DFT results

In the lab, ZnSe (F-43m) shows a volume of 22.55 Å³/atom (diffraction). Within HSEsol, ZnSe is found to have a cell volume per atom of 22.4 Å3/atom.

Experiment gives RhAs3 (Im-3) a volume of 18.86 Å³/atom (diffraction). Within B3LYP, skutterudite RhAs3 is found to have a cell volume per atom of 19.9 Å3/atom.

Within rev-vdW-DF2, C14 ScMn2 in P63/mmc is found to have a cell volume per atom of 13.6 Å3/atom.

Within r2SCAN+rVV10, MnBr2 in P-3m1, trigonal is found to have a cell volume per atom of 26.5 Å3/atom.

Experimentally, WSe2 (P63/mmc) has a volume of 20.15 Å³/atom (diffraction). 2H-WSe2 was studied in vdW-DF3-opt2, where its cell volume per atom equals 20.4 Å3/atom.

As measured, CaS (Fm-3m) has a volume of 23.03 Å³/atom (diffraction). rock-salt CaS in Fm-3m was studied in AM05, where its cell volume per atom equals 22.5 Å3/atom.

Experiment gives PbSe (Fm-3m) a volume of 28.45 Å³/atom (120 K, diffraction). rock-salt PbSe in Fm-3m was studied in OFR2, where its cell volume per atom equals 28.4 Å3/atom.

In the lab, LiB3O5 (Pna21) shows a volume of 8.98 Å³/atom (173 K, diffraction). Within MS2, LBO (LiB3O5) in Pna21, orthorhombic is found to have a cell volume per atom of 8.8 Å3/atom.

In experiments on Na2MoO4 (Fd-3m), the volume is 13.50 Å³/atom (298 K, diffraction). Within AM05, Na2MoO4 in Fd-3m, cubic is found to have a cell volume per atom of 13.8 Å3/atom.

Within SCAN, Pd2Al in Pnma, orthorhombic is found to have a cell volume per atom of 14.1 Å3/atom.

When ZnCO3 (R-3c) is measured, the volume is 9.39 Å³/atom (diffraction). smithsonite (ZnCO3) in R-3c, rhombohedral was studied in HSEsol, where its cell volume per atom equals 9.1 Å3/atom.

In the lab, MnV2O4 (Fd-3m) shows a volume of 11.04 Å³/atom (diffraction). MnV2O4 in Fd-3m was studied in PBE+U, where its cell volume per atom equals 11.5 Å3/atom.

When LiI (Fm-3m) is measured, the volume is 27.00 Å³/atom (diffraction). LiI in Fm-3m was studied in HSEsol, where its cell volume per atom equals 26.0 Å3/atom.

Experimentally, Na3MoO4Cl (P4/nmm) has a volume of 16.66 Å³/atom (296 K, diffraction). Within DFT (PBEsol), Na3MoO4Cl in P4/nmm, tetragonal is found to have a cell volume per atom of 16.6 Å3/atom.

In experiments on CrO2 (P42/mnm), the volume is 9.50 Å³/atom (diffraction). rutile CrO2 was studied in DFT (PBEsol), where its cell volume per atom equals 9.3 Å3/atom.

When InP (F-43m) is measured, the volume is 25.27 Å³/atom (diffraction). Within SCAN, zinc-blende InP in F-43m is found to have a cell volume per atom of 25.6 Å3/atom.

In the lab, PrAlO3 (R-3c) shows a volume of 10.78 Å³/atom (diffraction). rhombohedral perovskite PrAlO3 was studied in BLYP, where its cell volume per atom equals 11.3 Å3/atom.

Measurements on HfO2 (P21/c) find a volume of 11.53 Å³/atom (diffraction). monoclinic HfO2 in P21/c was studied in vdW-DF-cx, where its cell volume per atom equals 11.4 Å3/atom.

As measured, BiCdO2Cl (P21/m) has a volume of 18.65 Å³/atom (293 K, diffraction). BiCdO2Cl in P21/m, monoclinic was studied in vdW-DF-cx, where its cell volume per atom equals 18.7 Å3/atom.

Experimentally, Ga2Se3 (Cc) has a volume of 24.56 Å³/atom (diffraction). β-Ga2Se3 in Cc was studied in vdW-DF3-opt2, where its cell volume per atom equals 24.9 Å3/atom.

Heusler Pd2ZrAl in Fm-3m, cubic was studied in r2SCAN meta-GGA, where its cell volume per atom equals 16.6 Å3/atom.

When PbBr2 (Pnma) is measured, the volume is 30.34 Å³/atom (diffraction). cotunnite-type PbBr2 in Pnma, orthorhombic was studied in r2SCAN+D3, where its cell volume per atom equals 30.5 Å3/atom.

In experiments on NaNO2 (Imm2), the volume is 13.83 Å³/atom (diffraction). ferroelectric NaNO2 was studied in rev-vdW-DF2, where its cell volume per atom equals 13.3 Å3/atom.

In experiments on TiS2 (P-3m1), the volume is 19.14 Å³/atom (diffraction). Within r2SCAN meta-GGA, 1T-TiS2 is found to have a cell volume per atom of 20.3 Å3/atom.

Measurements on ZrV2 (Fd-3m) find a volume of 17.01 Å³/atom (diffraction). Within BEEF-vdW, cubic Laves phase ZrV2 is found to have a cell volume per atom of 16.6 Å3/atom.

As measured, Cr5Si3 (I4/mcm) has a volume of 12.18 Å³/atom (diffraction). W5Si3-type Cr5Si3 was studied in DFT (PBE), where its cell volume per atom equals 11.8 Å3/atom.

Within HSEsol, Nb2SnC MAX phase is found to have a cell volume per atom of 15.3 Å3/atom.

In experiments on ScAu (Pm-3m), the volume is 19.14 Å³/atom (diffraction). Within revTPSS, ScAu in Pm-3m, cubic is found to have a cell volume per atom of 19.1 Å3/atom.

Experimentally, Zn2MoO4(TeO3) (P21) has a volume of 14.14 Å³/atom (293 K, diffraction). Within r2SCAN0, Zn2MoO4(TeO3) in P21, monoclinic is found to have a cell volume per atom of 14.0 Å3/atom.

When SrSe (Fm-3m) is measured, the volume is 30.23 Å³/atom (diffraction). rock-salt SrSe was studied in r2SCAN+rVV10, at 300 K with vibrations, where its cell volume per atom equals 30.8 Å3/atom.

Experimentally, Cs2Hg3I8 (Cm) has a volume of 45.23 Å³/atom (294 K, diffraction). Cs2Hg3I8 in Cm, monoclinic was studied in DFT (PBE) (remark: it relaxed far from the starting structure), where its cell volume per atom equals 52.6 Å3/atom.

Within rev-vdW-DF2, LiEuPSe4 in Ama2 is found to have a cell volume per atom of 24.9 Å3/atom.